First-principles data

Compound & Symmetry & System & Functional & Cell volume per atom [Å^3/atom] & expt. \\
\hline
tetragonal ordered PbGe₀.₅Sn₀.₅ & No. 115 & - & SCAN & 34.9 & - \\
β-cristobalite silicon dioxide & No. 122 & at a pressure of 5 GPa & PET-OMat-S (machine-learned potential) & 13.2 & SiO2 (P3221) at ambient pressure: volume 12.56 Å³/atom (diffraction) \\